First-principles data

Compound  Symmetry  Case  Method  Remark  Result  observed
ruthenium(IV) oxide  P4_2/mnm, #136  -  B3LYP  -  lattice parameter a 4.546 Å; cell parameter along the c axis 3.128 Å  a = 4.49, c = 3.11 Å (tetragonal)
skutterudite cobalt triantimonide  -  -  r²SCAN+D3  -  calculated lowest direct bandgap 0.49 eV  band gap 0.03 eV (skutterudite, ultraviolet photoemission spectroscopy)
CsPbI2Br  Pnma  on the r2SCAN+rVV10 structure  r²SCAN+rVV10 with independent particles and HSE06's gap, where absorption reaches 1 per μm  -  calculated Eg^opt 2.50 eV  -
beryllium  P6_3/mmc, #194  -  revTPSS  -  volume per atom 7.9 Å³/atom  volume 8.11 Å³/atom (diffraction)
CrCl2  Pnnm  -  revPBE+D3  D3 may have made this false  calculated energy gap 0.68 eV  -
NaB15  Imma, #74  on the r2SCAN structure  DFT-HSE06  -  calculated energy gap 0.46 eV  -
rock-salt RbI  Fm-3m  -  PBE+D3  -  high-frequency dielectric constant ε∞ 2.81  electronic permittivity 2.6 (table mostly at 300 K)
zirconium(IV) chloride  P2/c, #13  -  BLYP  it relaxed far from the starting structure  E_form -1.94 eV atom⁻¹  formation enthalpy -230 kcal/mol (298 K)
monoclinic double perovskite strontium yttrium niobate  -  -  DFT-PBE  -  volume per atom 14.3 Å³/atom  volume 14.05 Å³/atom (293 K, diffraction)
V2CAs  P63/mmc  -  BLYP  -  volume per atom 12.5 Å³/atom  -
cyanospinel potassium tetracyanocadmate  -  -  vdW-DF3-opt2  -  elastic stiffness coefficient c33 22.3 GPa; elastic stiffness coefficient c44 1.9 GPa; elastic stiffness coefficient c66 1.9 GPa  -
Yb2Ti2O7  Fd-3m  -  PBE0  -  elastic stiffness coefficient c33 382 GPa; elastic stiffness coefficient c44 106 GPa; elastic stiffness coefficient c66 106 GPa  -
L21 Ni2NbAl  -  -  DFT-PBEsol  -  volume per atom 13.0 Å³/atom  -
ilmenite sodium bismuthate(V)  R-3, #148  -  PBE+D3  -  E_form -1.23 eV atom⁻¹  -
stibiocolumbite (NbSbO4)  -  -  DFT-r2SCAN  of the electrons alone, at long wavelengths  refractive index 2.37; birefringence magnitude 0.0374  refractive index 2.4588 (stibiocolumbite, single crystal, at 589 nm, greatest principal value)
CoGa3  P42/mnm  -  optB88-vdW  -  E_form -0.23 eV atom⁻¹  formation enthalpy -117.6 kJ/mol (powder, 298 K, direct synthesis calorimetry)